## LaAgF<sub>4</sub> (P4/mmm, No. 123)
PET-MAD-S 1.6 (machine-learned potential) results
bulk modulus: 72 GPa

## Bi2SbGaS6 (R3m), at 1.5 GPa
rVV10 results
hole mass (harmonic mean over directions): 0.535 m_e

## rock-salt CdS, pressurized to 7.5 GPa
HSE06 hybrid DFT results
computed smallest direct gap: 3.348 eV
observed: CdS (P63mc) at ambient pressure: band gap = 2.53 eV (298 K)

## Mg<sub>3</sub>Nb<sub>2</sub>Se<sub>8</sub> (C2/m, No. 12)
SCAN0 results
computed smallest direct gap: 3.093 eV

## TaW<sub>3</sub>Cu<sub>2</sub> (Cmmm, No. 65), +1.5% strain applied along the [010] axis
r2SCAN meta-GGA results
longest distance from Cu to its first shell of neighbours: 3.233 Å
mean transverse strain: -0.413 %

## Zr3W (Immm)
WC results
computed band gap: 0.00 eV

## C<sub>3</sub>H<sub>12</sub>GaN (R3m, No. 160)
HSEsol results
computed band gap: 6.68 eV

## Y<sub>3</sub>Zn<sub>2</sub>Ga (P-3m1, No. 164), (0001) biaxial strain, ε = +2.4%
SevenNet-0 (machine-learned potential) results
energy relative to the unstrained cell: 7.016 meV/atom
mean in-plane stress, positive in tension: 2.009 GPa

## Hg<sub>3</sub>ZnSe<sub>2</sub>Te<sub>2</sub> (R3m, No. 160)
PET-OMat-S (machine-learned potential) results
lowest optical phonon at the zone centre (negative if imaginary): 16.99 cm⁻¹

## Ag5Si (P-62m)
MACE-MPA-0 (machine-learned potential) results
shear modulus (Hill average): 18.51 GPa
Young's modulus (Hill average): 51.64 GPa
elastic constant C11: 101.3 GPa
elastic constant C12: 72.88 GPa
elastic constant C13: 65.53 GPa
elastic constant C33: 130.6 GPa

## Ba3SrCo2O9 (P-3m1)
DFT (PBEsol) results
computed band gap: 0.00 eV

## PbTiGeO<sub>5</sub> (C2/c, No. 15), pressurized to 16 GPa
r2SCAN meta-GGA results
median energy of the optical transitions: 6.956 eV

## Nb<sub>2</sub>Hf<sub>2</sub>C<sub>3</sub> (R3m, No. 160), at the lattice parameters of Cr<sub>2</sub>Hf<sub>2</sub>C<sub>3</sub>
DFT (PBEsol) results
density of states within about 0.2 eV of the Fermi level: 0.413 states/eV per atom

## Sn<sub>2</sub>TiO<sub>4</sub> (P4<sub>2</sub>/mbc, No. 135), -1.5% strain applied along the [110] axis
DD-RSH-CAM results
computed smallest direct gap: 2.208 eV
observed: unstrained Sn2TiO4 (P42/mbc): band gap = 1.5 eV (powder, surface photovoltage spectroscopy)

## MgAl<sub>2</sub>PbO<sub>6</sub> (P-3m1, No. 164)
rev-vdW-DF2 results
formation energy: -2.34 eV per atom

## NbV<sub>8</sub>Mo (C2/m, No. 12)
r2SCAN meta-GGA results
density of states within about 0.2 eV of the Fermi level: 1.346 states/eV per atom